DFT results

RS-DDH predicts that C6H6O4 (P21) has a calculated smallest direct gap of 6.774 eV.
DFT-r2SCAN predicts that Cs₃KO₆Rb₂ (Imm2, orthorhombic) (+2.4% biaxial strain in (001), no Poisson relaxation) has an electron band mass of 0.64 m0.
DFT-HSE06 gives chromium(II) sulfide (P6₃/mmc, hexagonal) (remark: not the ground state) a net spin moment of 1.68 μB/atom.
DFT-r2SCAN predicts that BiInF6 (P-3) has a hole effective mass (harmonic mean over directions) of 2.778 m0 and a relative energy vs. R3̄ ordering of 4.303 meV atom⁻¹.
DFT-r2SCAN gives AsGa₆Sb₅ (Pmm2, orthorhombic) (remark: doubtful: the gap is so narrow that the bands may be inverted) a hole effective mass (harmonic mean over directions) of 0.052 m0.
DFT-r2SCAN gives NiReSn (P4/nmm, tetragonal) a volume per atom of 16.6 Å^3/atom.
TASK predicts that ordered Mg₀.₅Cd₀.₅SnO₂ (Pmm2, orthorhombic) has a calculated smallest direct gap of 1.165 eV.
PET-MAD-S 1.6 (machine-learned potential) gives Cu2HgSnSe4 (I-4) a lowest q = 0 optical phonon frequency ν_opt (minus sign if imaginary) of 40.03 cm-1.
DFT-r2SCAN predicts that Ga₈HfMn₃ (P3m1, trigonal) (at p = 6 GPa) (remark: doubtful: two programs disagree under PBEsol) has a lattice parameter a of 5.099 angstrom and a maximum first-shell bond length around manganese of 3.157 angstrom.
DFT-r2SCAN predicts that NiAs-type vanadium monosulfide (P6₃/mmc, hexagonal) (at p = 5 GPa) has a change in cell volume of -2.780 %.
DFT-HSE06 predicts that CrRu3 (Pm-3m) (+2.4% uniaxial strain along [001], other dimensions held) has an average DOS within approximately ±0.2 eV of the Fermi level of 0.694 states/eV per atom.
PET-OMAD-S (machine-learned potential) predicts that As₂In₄NP (P3m1, trigonal) has a formation enthalpy of 0.00 eV per atom.
mBJ gives Ag₂Se₂SnTe₂Zn (C2, monoclinic) a hole effective mass (harmonic mean over directions) of 0.276 m0.
SevenNet-l3i5 (machine-learned potential) gives CoNi₂Ti (P4/mmm, tetragonal) ((001) biaxial strain, ε = +2%) a strain energy of 6.992 meV atom⁻¹ and an average in-plane normal stress (+ tensile, − compressive) of 4.617 GPa.
Experimentally, Fe3Ge (Pm-3m) has an ordered moment of 2.2 μB (for Fe, by magnetisation measurements). DFT-r2SCAN gives L12 Fe₃Ge an average DOS within approximately ±0.2 eV of the Fermi level of 0.396 states/eV per atom, an average band velocity magnitude at EF of 5.271 10⁵ m/s, an electron spin polarization in an energy window around EF of 9.14 % and a largest local magnetic moment (spin contribution) of 2.716 μB.
WC predicts that AgCo₂Ni₅ (P2, monoclinic) has an average DOS within approximately ±0.2 eV of the Fermi level of 1.262 states/eV per atom, an electron spin polarization in an energy window around EF of -73.26 % and a largest local magnetic moment (spin contribution) of 1.769 μB.
DFT-HSE06 gives Li2CdSiS2Te2 (C2) an electron band mass of 0.22 m0.
MN12-SX gives Bi₃NbO₇ (C222₁, orthorhombic) a calculated smallest direct gap of 3.401 eV.
DFT-PBEsol gives CaPdGe (P21/c) (on the lattice of CaPdSi) an average DOS within approximately ±0.4 eV of the Fermi level of 0.409 states/eV per atom, a polycrystalline shear modulus in the Voigt-Reuss-Hill approximation of 32.46 GPa, an E_VRH of 86.45 GPa, a Poisson's ratio from the Hill-averaged bulk and shear moduli of 0.332, a longitudinal wave velocity of the polycrystalline aggregate of 4.496 km s⁻¹ and a polycrystalline shear wave velocity of 2.257 km s⁻¹.
HSE06@PBE gives ordered Hf₀.₇₅Zr₀.₂₅O₂ (I4̄2m, tetragonal) a calculated band gap of 6.44 eV.
DFT (LDA) gives Fe3Co4Ni5 (P4/mmm) an average DOS within approximately ±0.4 eV of the Fermi level of 0.975 states/eV per atom, an electron spin polarization in an energy window around EF of -42.98 % and a largest local magnetic moment (spin contribution) of 2.767 μB.
DFT-PBEsol predicts that Mo₂NiSi₄Ti (Pm, monoclinic) has a formation enthalpy of -0.42 eV per atom.
DFT-r2SCAN predicts that BeMg₂Te₅Zn₂ (I4̄m2, tetragonal) (-1.6% [110] uniaxial strain) has a strain energy of 0.889 meV atom⁻¹ and an axial stress under uniaxial loading (tensile positive) of -0.589 GPa.
revTPSS predicts that 4H-silver (P6₃/mmc, hexagonal) (-1% [0001] uniaxial strain) (remark: doubtful: the k-mesh, or the interpolation on it, may be too coarse) has a strain energy of 0.904 meV atom⁻¹ and an axial stress under uniaxial loading (tensile positive) of -1.822 GPa.